## Ag2 S4 Sn1 Zn1 (I-4)
r2SCAN results
calculated Kane energy at the minimum direct band gap: 1.75 eV
calculated optical absorption edge minus bandgap: 0.21 eV

## F15 Pr1 Zr3 (R3m)
r2SCAN results
ion-clamped dielectric constant: 2.43
lowest optical phonon frequency: 26 cm⁻¹
wavenumber of the highest vibrational mode at the Brillouin zone center with TO–LO splitting: 664 cm⁻¹
greatest of the three principal refractive indices: 1.56
largest principal Born effective charge of Zr: 5.26 e

## KTeO2F (Cm)
r2SCAN results
formation energy from the elements: -1.71 eV/atom

## Ca1 Cl8 Hg6 (R-3)
r²SCAN+rVV10 results
formation energy from the elements: -1.01 eV/atom

## HfOs (Pm-3m)
r2SCAN results
cell volume per atom: 17.1 Å3/atom
measured: volume = 16.99 Å³/atom (diffraction)

## P2 Pd6 Pt9 Ru1 (C2/m)
r2SCAN results
formation energy from the elements: -0.20 eV/atom

## P2 Si3 (C2/m)
r2SCAN results
cell volume per atom: 23.1 Å3/atom

## C2 N2 S2 Sr1 (C2/c)
r2SCAN results
ion-clamped dielectric constant: 3.25
minimum optical phonon frequency at q = 0: 71 cm⁻¹
wavenumber of the highest vibrational mode at the Brillouin zone center with TO–LO splitting: 2144 cm⁻¹

## H6 Pb2 Ru1 (Fm-3m)
r²SCAN with spin-orbit coupling results
spin splitting at the top of the valence band with the r2SCAN meta-GGA: 0.000 meV
r2SCAN Rashba coefficient αR at the valence band maximum: 0.00 eV Å
conduction-band-edge spin splitting calculated with r²SCAN: 0.000 meV
αR (CBM, r2SCAN): 0.00 eV Å
r2SCAN VBM valley splitting: 0.000 meV

## Na2TaNbS4 (P-6m2), temperature: 300
r2SCAN results
4-phonon to total scattering rate ratio for heat-carrying modes (phonon BTE, r2SCAN, 300 K): 7 %
κ-weighted median phonon MFP (r2SCAN, BTE, 300 K): 47.0 nm

## Ba2 Ce1 O6 Pt1 (Fm-3m)
r2SCAN results
formation energy from the elements: -2.64 eV/atom

## Cl1 In1 (Cmcm)
r2SCAN results
ion-clamped dielectric constant: 5.87
minimum optical phonon frequency at q = 0: 22 cm⁻¹
wavenumber of the highest vibrational mode at the Brillouin zone center with TO–LO splitting: 203 cm⁻¹
average polar-mode frequency ⟨ω⟩: 30 cm⁻¹